Computed values

Ga2InHf2N5 (R-3m)
functional: SevenNet-l3i5 (machine-learned potential)
remark: without LO-TO splitting
highest zone-center phonon frequency: 590 cm-1

titanium niobium tungsten carbide TiNb3WC5 (R3m, no. 160)
functional: PET-MAD-S 1.6 (machine-learned potential)
remark: without LO-TO splitting
highest zone-center phonon frequency: 627 cm-1

ZnCuSi (P-62m)
functional: SevenNet-0 (machine-learned potential)
remark: without LO-TO splitting
highest zone-center phonon frequency: 302 cm-1

Hg3SSeTe (P3m1, no. 156)
functional: Stillinger-Weber (force field)
remark: without LO-TO splitting
highest zone-center phonon frequency: 329 cm-1

Th-Rh compound ThRh2 (P6_3/mmc, no. 194), at 6 GPa
functional: r²SCAN
remark: without LO-TO splitting
highest zone-center phonon frequency: 160 cm-1

ordered W0.5Mo0.5Al5 (P312, no. 149)
functional: PET-OMat-S (machine-learned potential)
remark: without LO-TO splitting
highest zone-center phonon frequency: 392 cm-1

MoSTe (R3m, no. 160), +2% uniaxial strain along [1-100]
functional: optB88-vdW
remark: without LO-TO splitting
highest zone-center phonon frequency: 392 cm-1

wurtzite gallium arsenide, -2.25% uniaxial strain along [11-20]
functional: GFN1-xTB (tight binding)
remark: without LO-TO splitting
highest zone-center phonon frequency: 225 cm-1
experiment: GaAs (P63mc): highest zone-centre phonon 267 cm⁻¹ (nanostructure, Raman scattering at room temperature)

Ca2SbI (P3m1)
functional: GGA-PBEsol
remark: without LO-TO splitting
highest zone-center phonon frequency: 212 cm-1

germanium diiodide, 2D sheet
functional: GGA-PBE
remark: without LO-TO splitting
highest zone-center phonon frequency: 181 cm-1

fluorite-type Al2Cu, -3% biaxial strain in the (001) plane, other dimensions held
functional: PET-OMAD-S (machine-learned potential)
remark: without LO-TO splitting
highest zone-center phonon frequency: 330 cm-1

barium cadmium antimonide BaCd2Sb2 (P-3m1, no. 164)
functional: PET-OMAD-S (machine-learned potential)
remark: without LO-TO splitting
highest zone-center phonon frequency: 138 cm-1